Calculated properties

1. As3Cs6Sc2Se3Y [P-62m]: PET-OMAD-S (machine-learned potential) mean atomic volume 41 Å³/atom
2. AlGaSb2 [Cm]: PBE+D3(BJ) mean atomic volume 29 Å³/atom
3. Hg2SeTe [Pmc21]: PET-MAD-S 1.6 (machine-learned potential) mean atomic volume 33 Å³/atom
4. LuN [Fm-3m]: DFT-PBEsol mean atomic volume 13 Å³/atom; vs experiment: volume = 13.53 Å³/atom (diffraction)
5. CSi7 [P-43m]: Tersoff (force field) mean atomic volume 17 Å³/atom
6. CdHgTe2 [P-4m2]: DFT-PBE mean atomic volume 37 Å³/atom
7. O8ScTa2Y [P1]: MACE-MPA-0 (machine-learned potential) mean atomic volume 12 Å³/atom
8. LiAg3 [Fmmm]: MACE-MPA-0 (machine-learned potential) mean atomic volume 17 Å³/atom
9. AlInLi2Se4 [I-4]: DFT-PBEsol mean atomic volume 24 Å³/atom
10. C2GePb3 [P3m1]: DFT-PBEsol mean atomic volume 22 Å³/atom
11. monoclinic wolframite scandium niobate: MACE-MPA-0 (machine-learned potential) mean atomic volume 12 Å³/atom
12. GeSiO4 [P-421m]: rigid-ion Morse (force field) mean atomic volume 9 Å³/atom